Computed values

crystal, symmetry, case, functional, remark, result, experiment
GeZrO4, Cmmm, -1% uniaxial strain along [010], DFT-PBEsol, -, volume 11.0 Å³/atom, unstrained GeZrO4 (I41/a): volume = 10.41 Å³/atom (diffraction)
Cl2INaO2, No. 63, -, DFT-PBEsol, -, density 3.261 g/cm³; mean distance to the nearest neighbour 2.144 Å; lattice constant a 9.034 Å; lattice constant b 7.490 Å; lattice constant c 7.610 Å; mean distance from the Cl site to its first shell of neighbours 2.546 Å, -
Th3B2C3, P2/m, -1% uniaxial strain along [001], DFT-r2SCAN, -, longest distance from Th to its first shell of neighbours 3.050 Å; mean transverse strain 0.192 %, -
BaO6SrZr2, No. 121, -, DFT (LDA), doubtful: it includes the strain energy of another functional's geometry, energy of formation -3.68 eV/atom, -